Calculated properties

Task: estimate the HISS result for V2MgBr6 (No. 12) (remark: not the ground state).
Answer: calculated band gap 5.19 eV

Q: What does r2SCAN give for NiFe2Mn2 (No. 107) (-0.5% strain applied along the [001] axis)?
A: The lattice constant a is 2.673 Å, the lattice constant c is 18.18 Å, the density is 7.165 g/cm³, the mean distance to the nearest neighbour is 2.532 Å, the shortest distance from Fe to its first shell of neighbours is 2.451 Å and the longest distance from Fe to its first shell of neighbours is 2.673 Å.

Task: estimate the HLE17 result for Sn3S5Se (P31m).
Answer: mean electron mass 0.53 m_e

Task: estimate the r2SCAN+rVV10 result for ZrTeS4 (No. 10).
Answer: energy of formation -0.92 eV/atom

Q: What does PBEsol give for Sn2Na2O5 (No. 12)?
A: The energy of formation is -1.53 eV/atom.

Q: What does GW (G₀W₀@HSE06) give for WZ AlAs (-2.4% strain applied along the [0001] axis)?
A: The calculated smallest direct gap is 2.647 eV.
When unstrained AlAs (cubic, F-43m) is measured, the smallest direct gap is 2.95 eV.

Task: estimate the r2SCAN result for Al3In2N3P2 (No. 160) (remark: without LO-TO splitting).
Answer: top optical phonon 722 cm-1

Task: estimate the PBEsol result for PtPdSb (No. 216) (remark: without LO-TO splitting).
Answer: top optical phonon 183 cm-1

Task: estimate the vdW-DF-C09 result for GeTe (No. 63) (remark: doubtful: it relaxed to a cell whose proportions differ from the given one's by over 8%).
Answer: lowest optical phonon at the zone centre (negative if imaginary) 32.53 cm⁻¹

Q: What does PET-MAD-S 1.6 (machine-learned potential) give for In2Rh (No. 225)?
A: The bulk modulus is 102 GPa.

Q: What does SOGGA11 give for ordered Sn0.25Ge0.75C (No. 38)?
A: The mean electronic relative permittivity is 8.454 and the long-wavelength refractive index (mean over directions) is 2.908.

Q: What does PBEsol give for AuInSn (F-43m)?
A: The energy of formation is -0.21 eV/atom.

Task: estimate the PBEsol0 result for Pd2CsH (No. 227).
Answer: calculated band gap 2.35 eV

Task: estimate the HSE06 result for AlWO4 (No. 65) (biaxial ε∥ = +1.2%, (010) plane).
Answer: lowest optical phonon at the zone centre (negative if imaginary) 176.4 cm⁻¹

Q: What does r2SCAN give for ordered MnAl0.25In0.75 (No. 139)?
A: The density is 7.084 g/cm³, the mean distance to the nearest neighbour is 2.883 Å, the lattice constant a is 5.902 Å, the lattice constant c is 7.958 Å, the mean distance from Al to its 12 nearest neighbours is 2.906 Å and the mean distance from In to its 12 nearest neighbours is 2.906 Å.

Task: estimate the LAK result for ordered MgSe0.5Te0.5 (No. 166).
Answer: hole mass (harmonic mean over directions) 0.366 m_e and energy relative to the P3m1 structure 157.1 meV/atom

Task: estimate the SevenNet-l3i5 (machine-learned potential) result for Cr2Ba2OSe2F2 (No. 139) (remark: not the ground state).
Answer: lowest optical phonon at the zone centre (negative if imaginary) -130.7 cm⁻¹

Q: What does r2SCAN give for InPt2TiSr (No. 119)?
A: The calculated band gap is 0.00 eV.

Task: estimate the r2SCAN result for ordered PbS0.2Se0.4Te0.4 (No. 160).
Answer: volume 30.9 Å³/atom

Q: What does PBEsol give for MoNb4CN4 (P3m1)?
A: The energy of formation is -0.98 eV/atom.

Q: What does PBEsol give for GaCdCuS3 (No. 8) (+3% biaxial strain parallel to (001), zero out-of-plane strain)?
A: The lowest optical phonon at the zone centre (negative if imaginary) is 62.47 cm⁻¹.

Task: estimate the PBEsol result for HfBaAs2O8 (No. 12).
Answer: bulk modulus 51 GPa

Task: estimate the r2SCAN+D3(BJ) result for PtSn3S6Se2 (No. 156).
Answer: lattice constant a 3.669 Å, lattice constant c 23.51 Å, density 5.461 g/cm³, mean distance to the nearest neighbour 2.549 Å, shortest distance from Sn to its first shell of neighbours 2.568 Å and longest distance from Sn to its first shell of neighbours 2.663 Å

Task: estimate the r2SCAN result for W3HfTa (No. 107).
Answer: density of states within about 0.2 eV of the Fermi level 0.845 states/eV per atom, Drude plasma energy (mean over directions) 6.353 eV, Drude plasma energy (in the basal plane) 6.964 eV, resistivity times mean free path, ρλ (mean over directions) 7.377 10⁻¹⁶ Ω m², resistivity times mean free path, ρλ (in the basal plane) 6.148 10⁻¹⁶ Ω m² and resistivity times mean free path, ρλ (along c) 12.29 10⁻¹⁶ Ω m²

Q: What does HSE06 give for ordered Si0.1Ge0.9 (No. 119) (-1.6% strain applied along the [110] axis)?
A: The calculated smallest direct gap is 0.949 eV, the energy relative to the unstrained cell is 1.933 meV/atom and the uniaxial stress, positive in tension is -1.698 GPa.

Q: What does r2SCAN give for AlN (No. 216) (-1.5% strain applied along the [111] axis) (remark: without LO-TO splitting)?
A: The top optical phonon is 687 cm-1.
When AlN (F-43m) is measured, the highest zone-centre phonon is 646 cm⁻¹ (film, infrared spectroscopic ellipsometry).

Task: estimate the HSE06 result for BaSeBr (No. 71) (-4.5% strain applied along the [010] axis).
Answer: calculated band gap 2.35 eV

Task: estimate the GW (G₀W₀@HSE06) result for ordered In0.5Al0.5As0.5Sb0.5 (No. 25) (-3.6% biaxial strain parallel to (100), zero out-of-plane strain).
Answer: calculated band gap 1.40 eV

Q: What does revTPSS give for CaB2C2 (No. 58)?
A: The energy of formation is -0.27 eV/atom.

Task: estimate the r2SCAN result for ordered Ge0.5Si0.5O2 (No. 65) (+3% shear, axes [001] and [100]).
Answer: mean distance to the nearest neighbour 1.800 Å, shortest distance from Si to its first shell of neighbours 1.794 Å and longest distance from Si to its first shell of neighbours 1.795 Å

Q: What does PET-OMat-S (machine-learned potential) give for ordered Mg0.5Hg0.5Si0.5Ge0.5As2 (No. 82)?
A: The bulk modulus is 54 GPa.

Q: What does HSEsol give for CrRbF6 (No. 148) (-3.6% biaxial strain parallel to (0001), zero out-of-plane strain) (remark: without LO-TO splitting)?
A: The top optical phonon is 703 cm-1.